Simulation summary

According to revPBE, Fe2O3 (space group No. 167) (-3% (0001) biaxial strain, out-of-plane dimension fixed) has a magnetic moment of 0.4 μB per atom. As measured, unstrained Fe2O3 (α (hematite), R-3c) has a saturation moment per atom of 0.002 μB (in a saturating field, along perpendicular to [111], weak ferromagnetic moment of canted antiferromagnet). At the GGA-PBE level, CsMoIn2F6 (space group No. 225) shows a magnetic moment of 0.3 μB per atom. According to vdW-DF-cx, HfCoPt6 (space group No. 123) has a magnetic moment of 0.0 μB per atom. At the GGA-PBEsol level, RhCo11 (space group No. 25) (at 10 GPa) shows a magnetic moment of 1.5 μB per atom. At the DFT-LDA level, MnNi3 (space group No. 221) (ε_biax = +1.6% in the (110) plane) shows a magnetic moment of 1.0 μB per atom. In the lab, unstrained MnNi3 (Cu3Au type (L1_2), Pm-3m) shows a saturation moment per atom of 1.02 μB. According to DFT-LDA, CrBr2 (space group No. 136) has a magnetic moment of 1.3 μB per atom. According to r2SCAN meta-GGA, ordered Mg0.5Zn0.5Ni (space group No. 225) (same cell size and shape as MgNi2Sn) has a magnetic moment of 0.1 μB per atom. According to DFT-LDA, AuMn2TiO4 (space group Pmmm) has a magnetic moment of 1.2 μB per atom. At the GGA-PBEsol level, wolframite-type FeWO4 (FM) shows a magnetic moment of 0.7 μB per atom. According to r2SCAN meta-GGA, SbVS4 (space group P-6m2) has a magnetic moment of 0.2 μB per atom. At the GGA-PBE level, NiTiO3 (space group R3c) (-1% biaxial strain in the (0001) plane) shows a magnetic moment of 0.0 μB per atom. Measurements on unstrained NiTiO3 (R-3) find a saturation moment per atom of 0.446 μB (in a saturating field, 1.5 K, pulsed-field magnetisation). At the LAK level, LiMg2Mn3O8 (space group No. 160) shows a magnetic moment of 0.6 μB per atom. At the GGA-PBEsol level, VO2(B) (uniaxial strain ∥ [100]: -3%, transverse dimensions constant) shows a magnetic moment of 0.3 μB per atom. According to GGA-PBEsol, Fe3GaO6 (space group No. 146) (ε_biax = -0.5% in the (0001) plane) has a magnetic moment of 0.5 μB per atom. According to GGA-PBE, TiVO4 (space group No. 109) has a magnetic moment of 0.2 μB per atom. According to r2SCAN meta-GGA, CoRu (space group R-3m) (on the lattice of CoFe) has a magnetic moment of 0.6 μB per atom.